- CuAl2 (I4/mcm, #140), Va_Al (q = 0), removed Al referred to the pure element: PBEsol on rescaled r2SCAN geometries (remark: not checked against measurements) formation enthalpy 1.52 eV
- TiAl (P4/mmm, #123), Va_Ti (q = 0), removed Ti referred to the pure element: PBEsol on rescaled r2SCAN geometries (remark: not checked against measurements; run without spin, though r2SCAN would give the crystal moments) formation enthalpy 1.97 eV
- Ti2CN (I4_1/amd, #141), Va_C (q = 0), reconstructed, with one N atom moved from its own site to a site of C, removed C referred to the pure element: r2SCAN (remark: not checked against measurements) formation enthalpy 1.26 eV
- Mo3Si (Pm-3n, #223), Va_Mo (q = 0), removed Mo referred to the pure element: r2SCAN (remark: not checked against measurements) formation enthalpy 2.24 eV
- Nb (Im-3m, #229), Va_Nb (q = 0): PBEsol on rescaled r2SCAN geometries (remark: not checked against measurements) formation enthalpy 2.91 eV [experiment: Nb (Im-3m): vacancy formation energy = 2.65 eV (by positron annihilation)]
- TiAlN2 (I4_1/amd, #141), Va_N (q = 0), removed N referred to the pure element: RPBE on rescaled r2SCAN geometries (remark: not checked against measurements) formation enthalpy 3.12 eV
- NbC (Fm-3m, #225), Va_C (q = 0), removed C referred to the pure element: PBEsol on rescaled r2SCAN geometries (remark: not checked against measurements; the defect's cell may have distorted, which slightly raises its energy) formation enthalpy 0.14 eV
- HfN (Fm-3m, #225), Va_N (q = 0), removed N referred to the pure element: r2SCAN (remark: not checked against measurements) formation enthalpy 3.31 eV
- PtAl2 (Fm-3m, #225), Va_Pt (q = 0), removed Pt referred to the pure element: r2SCAN (remark: not checked against measurements) formation enthalpy 3.88 eV
- AuAl2 (Fm-3m, #225), Va_Au (q = 0), removed Au referred to the pure element: r2SCAN (remark: not checked against measurements) formation enthalpy 3.09 eV
- RuAl (Pm-3m), neutral Al vacancy, reconstructed, with one Ru atom moved from its own site to a site of Al, removed Al referred to the pure element: PBEsol on rescaled r2SCAN geometries (remark: not checked against measurements) formation enthalpy 3.80 eV
- MoP (P-6m2, #187), Va_P (q = 0), removed P referred to the pure element: r2SCAN (remark: not checked against measurements) formation enthalpy 3.19 eV
- TaN (P-62m), neutral N vacancy, removed N referred to the pure element: PBEsol on rescaled r2SCAN geometries (remark: not checked against measurements) formation enthalpy 3.63 eV
- TiN (Fm-3m, #225), Va_N (q = 0), removed N referred to the pure element: r2SCAN+rVV10 on rescaled r2SCAN geometries (remark: not checked against measurements) formation enthalpy 3.25 eV
- ZrB2 (P6/mmm), neutral B vacancy, removed B referred to the pure element: PBEsol on rescaled r2SCAN geometries (remark: not checked against measurements) formation enthalpy 3.37 eV
- Ni2Al3 (P-3m1, #164), Va_Al (q = 0), the lowest of the inequivalent Al sites, removed Al referred to the pure element: r2SCAN+rVV10 on rescaled r2SCAN geometries (remark: not checked against measurements) formation enthalpy 3.28 eV
- Ir (Fm-3m, #225), Va_Ir (q = 0): PBEsol on rescaled r2SCAN geometries (remark: not checked against measurements) formation enthalpy 1.82 eV
- TiSi (Pnma, #62), Va_Si (q = 0), removed Si referred to the pure element: r2SCAN+rVV10 on rescaled r2SCAN geometries (remark: not checked against measurements) formation enthalpy 2.94 eV
- TaB2 (P6/mmm, #191), Va_Ta (q = 0), removed Ta referred to the pure element: PBEsol on rescaled r2SCAN geometries (remark: not checked against measurements; the real crystal is probably full of vacancies, unlike this ideal one) formation enthalpy 0.67 eV
- Zr (P6_3/mmc, #194), Va_Zr (q = 0): r2SCAN (remark: not checked against measurements) formation enthalpy 2.30 eV [experiment: Zr (β (bcc), Im-3m): vacancy formation energy = 1.75 eV]
- VSi2 (P6_222, #180), Va_Si (q = 0), removed Si referred to the pure element: PBEsol on rescaled r2SCAN geometries (remark: not checked against measurements) formation enthalpy 2.53 eV
- CoSi (P2_13, #198), Va_Co (q = 0), removed Co referred to the pure element: RPBE on rescaled r2SCAN geometries (remark: not checked against measurements) formation enthalpy 1.38 eV
- Ti2AlC (P6_3/mmc, #194), Va_Ti (q = 0), reconstructed, with one Al atom moved from its own site to a site of Ti, removed Ti referred to the pure element: r2SCAN (remark: not checked against measurements) formation enthalpy 4.54 eV
- IrSi (Pnma), neutral Ir vacancy, removed Ir referred to the pure element: r2SCAN (remark: not checked against measurements) formation enthalpy 1.85 eV